First-principles data

r²SCAN+rVV10 run on Cu2HgSnSe2S2 (C2) finished: shear modulus = 22 GPa, modulus of elasticity in tension = 60 GPa
HSE run on InAsSe (Pnma, #62) finished: hole Fermi surface complexity factor (HSE06) = 2.8, mh* in the lightest direction (HSE06) = 0.34 m_0, HSE06 hole effective mass along the heaviest direction = 1.86 m_0, HSE06 minimum direct VB1–VB2 splitting near the VBM = 0.00 eV, assured HSE06 complexity factor for holes = 2.8, assured HSE06 hole DOS effective mass = 1.18 m_0
r²SCAN run on VNb(210) (Pm-3m, #221) finished: γ_surf = 2.4 J m-2
r²SCAN run on GaY2Ge2(010) (Immm, #71) finished: γ_surf = 0.9 J m-2
r²SCAN run on GaRu4Zr3 (P4/mmm, #123) finished: D_calc = 9.46 g/cm³, ΔE vs. competing phases = 27 meV atom⁻¹, cohesive energy (E_coh) = 6.28 eV/atom, density of states at the Fermi energy = 0.23 per eV per atom
r²SCAN run on KSi2N3 (Cmc21) finished: average volume per atom = 11 Å^3/atom
r²SCAN run on Mn2Ho2O7 pyrochlore(211) finished: ΔE_ads(NH3) at a metal/metalloid cation site = -1.71 eV
r²SCAN+U+rVV10 run on Mg9CuO10(113) (C2/m, #12) finished: ionization potential (IP) = 4.8 eV
r²SCAN run on Ga3Mn5 (Cmmm, #65) finished: maximum magnetic moment on an individual atom = 3.56 Bohr magnetons, volume magnetization μ0M = 0.00 T, magnitude of the spin polarization at the Fermi level = 0.00 %, min(E_non-FM) − EFM = -60 meV per magnetic atom
r²SCAN run on Cu4ZrLi (F-43m, #216) finished: magnetization M = 0.0 Bohr magnetons per atom
r²SCAN run on Sr2GaN (Pnma), (001) surface finished: workfunction = 2.2 eV
r²SCAN run on AlF3 (aluminium trifluoride) (C2/m, #12) finished: average volume per atom = 12 Å^3/atom; vs measured: AlF3 (R-3c): volume 10.90 Å³/atom (diffraction)
r²SCAN run on ScGe2 (Cmcm), dilute Ni solute finished: ΔH_sol(Ni) = 0.56 eV, solution energy of Ni referenced to its chemical potential at saturation = 1.33 eV, V(cell with one Ni solute) − V(pristine cell) = -5.1 Å^3, binding energy between a vacancy and a solute Ni atom = -0.31 eV
HSE run on orthorhombic indium(II) sulfide (Pnnm, #58) finished: calculated band-gap energy = 1.8 eV; vs measured: band gap 2.07 eV (β, orthorhombic, indirect)
HSE06+D3 run on scheelite-type sodium lanthanum double tungstate (I-4, #82) finished: formation energy from the elements = -2.5 eV/atom
GGA-PBEsol run on Nb2Ta3Ti (Cmmm, #65) finished: shear modulus = 45 GPa, modulus of elasticity in tension = 124 GPa
HSE run on Ga4Ca3O9 (Cmm2, #35) finished: formation energy from the elements = -2.4 eV/atom
band alignment (HSE06, as a correction to r²SCAN+rVV10) run on wurtzite-stannite CdCu2SiSe4(010) finished: minimum band offset relative to InP (HSE06) = -0.02 eV, hole barrier height Φh from InP (HSE06, most stable facet) = -0.02 eV, electron injection barrier from InP at the most stable face (HSE06) = 0.21 eV
r²SCAN run on Sc6TeO12 (R-3, #148) finished: calculated smallest direct gap = 4.31 eV
r²SCAN run on MgY2O(10-14) (R-3m, #166) finished: workfunction = 3.1 eV
r²SCAN+U+rVV10 run on Sc4PdO8 (Cmmm, #65) finished: formation energy from the elements = -2.7 eV/atom
r²SCAN run on Cr5Si (Cmmm), (100) surface, no spin finished: workfunction = 4.9 eV
r²SCAN+rVV10 run on Hg8Cd3RuTe12 (P1) finished: average volume per atom = 34 Å^3/atom
r²SCAN+DMFT at 600 K with a fixed double counting run on C38-type manganese aluminum germanide, double counting: fixed, kelvin: 600, wavelength: 633 finished: calculated paramagnetic-state gap in the dynamical mean-field theory calculation of optical properties = 0.0 eV, DMFT reflectance at 633 nm = 47 %; vs measured: MnAlGe (P4/nmm): band gap 0 eV (metallic, no gap)